crystal, symmetry, case, functional, remark, result, experimental value
TaCd3, "Pm-3m, cubic", -, SevenNet-0 (machine-learned potential), -, heat of formation 0.29 eV atom⁻¹, -
ordered Hf0.5Zr0.5VO4, "Pm, monoclinic", -, PET-OMat-S (machine-learned potential), -, G_VRH 22.37 GPa; Young's modulus E in the Hill approximation 60.17 GPa; Poisson's ratio from the Hill-averaged bulk and shear moduli 0.345; vL (polycrystal) 5.053 km s⁻¹; polycrystalline shear wave velocity 2.460 km s⁻¹; ΘD (elastic) 310.0 K, -
Hf6ZrTaN8, "Fmm2, orthorhombic", -, MACE-MPA-0 (machine-learned potential), without LO-TO splitting, highest phonon wavenumber at q = 0 (without LO–TO splitting) 593 1/cm, -
TiTaNb5N7, I4mm, at 8 GPa, PW91, -, mean atomic volume 10.5 Å^3/atom, -
Cs2RbGe3I9, "P-3m1, trigonal", -, PET-OMAD-S (machine-learned potential), -, min. optical phonon freq. at Γ (imag. as negative) -74.24 1/cm, -
chalcopyrite BeSnAs2, -, "uniaxially strained by +1% along [110], zero transverse strain", DFT (PBEsol), -, total energy per atom referenced to zero strain 0.898 meV per atom; axial stress under uniaxial loading (tensile positive) 1.302 GPa, -
gallium oxide, "R3m, rhombohedral", -, MACE-MPA-0 (machine-learned potential), -, E − E(C2/m) 83.21 meV per atom, -
Sc2F3Br3, "R3, rhombohedral", -, PBE+D3(BJ), -, mass per unit volume 3.470 g/cm^3; mean nearest-neighbour distance 2.281 Å; cell length a 6.187 Å; lattice parameter c 16.74 Å; mean bond length between the F site and its 2 nearest neighbours 2.056 Å, -
WMo2, Fmmm, +1.5% biaxial strain in the (001) plane, r2SCAN meta-GGA, -, mean atomic volume 16.1 Å^3/atom, -
palmierite-type Ba3Nb2O8, R-3m, +1.5% uniaxial strain along [1-100], r2SCAN meta-GGA, -, cell length a 6.121 Å; lattice parameter c 21.28 Å; mass per unit volume 5.288 g/cm^3; mean nearest-neighbour distance 2.030 Å; shortest Ba–neighbor distance in the first coordination shell 2.564 Å; maximum distance from Ba to its first-shell neighbors 2.789 Å, "unstrained Ba3Nb2O8 (R-3m): a = 6.048, c = 21.289 Å (diffraction)"
Ta5NbC6, "P-6, hexagonal", -, DFT (PBE), -, cell length a 5.307 Å; lattice parameter c 6.032 Å; mass per unit volume 12.07 g/cm^3; mean nearest-neighbour distance 2.170 Å; shortest Nb–neighbor distance in the first coordination shell 2.221 Å; maximum distance from Nb to its first-shell neighbors 2.221 Å, -
AgCuCoSn, F-43m, -, DFT (PBEsol), -, density of states within about 0.2 eV of the Fermi energy 0.688 states/eV per atom; average Fermi velocity 4.584 10⁵ m/s; spin polarization near EF -30.72 %; maximum site-projected spin moment 0.606 μ_B, -
SnCuO2, P4mm, -, PBE+D3(BJ), -, density of states within about 0.2 eV of the Fermi energy 0.387 states/eV per atom; average Fermi velocity 3.529 10⁵ m/s, -
Mo2Pd2NiSi4, "P3m1, trigonal", -, DFT (PBEsol), -, calculated energy gap 0.00 eV, -
bcc iron, -, +1.5% uniaxial deformation along [110], DFT-LDA, -, net spin moment 1.96 μB per atom, "unstrained Fe (bcc, Im-3m): saturation moment per atom 2.2 μB"
InYAl2N4, "P-42m, tetragonal", +1.5% biaxial strain parallel to (110), DFT (PBE), -, cell length a 4.729 Å; lattice parameter c 4.973 Å; mass per unit volume 4.685 g/cm^3; mean nearest-neighbour distance 2.024 Å; shortest Al–neighbor distance in the first coordination shell 1.953 Å; maximum distance from Al to its first-shell neighbors 1.977 Å, -